Cd2Mg2STe3 (Amm2) by r²SCAN -> average volume per atom 31.6 Å³ per atom
Ga5N2P2Sb (R3m) by N12 -> average volume per atom 17.7 Å³ per atom
CaZn4Se4Te (Imm2) by PET-MAD-S 1.6 (machine-learned potential) -> average volume per atom 26.1 Å³ per atom
TaAu (Cmme), at 20 GPa by SCAN+rVV10 -> average volume per atom 15.7 Å³ per atom
FeAs2O (Pmc21), -3.6% uniaxial strain along [100] by rVV10 -> average volume per atom 19.2 Å³ per atom
ScAgTe2 (P-3m1) by LDA -> average volume per atom 24.1 Å³ per atom
Sb2Te5 (Fdd2) by TM -> average volume per atom 38.7 Å³ per atom
InAlS2 (Ima2) by OFR2 -> average volume per atom 23.2 Å³ per atom
SrCaPtAg (C2) by SevenNet-0 (machine-learned potential) -> average volume per atom 27.0 Å³ per atom
Li3Tl (Fm-3m), 3 GPa by r²SCAN -> average volume per atom 16.6 Å³ per atom; vs expt.: Li3Tl (Fm-3m) at ambient pressure: volume = 18.55 Å³/atom (diffraction)
CaVO2H (P4/mmm) by AM05 (remark: not the ground state; doubtful) -> average volume per atom 10.1 Å³ per atom
Ag2InSnSb2 (R3m) by HSE06 -> average volume per atom 25.8 Å³ per atom
In2Ga2N3Sb (R3m) by r²SCAN -> average volume per atom 17.3 Å³ per atom
W2AuPd3 (Pmm2) by r²SCAN -> average volume per atom 15.2 Å³ per atom
wurtzite-derived Zn3MoN4, (001) plane strained biaxially by -3% by r²SCAN -> average volume per atom 11.6 Å³ per atom; vs expt.: unstrained Zn3MoN4 (Pmn21): volume = 12.33 Å³/atom (295 K, diffraction)
Mg3RhAg2 (P4/mmm) by AM05 -> average volume per atom 16.7 Å³ per atom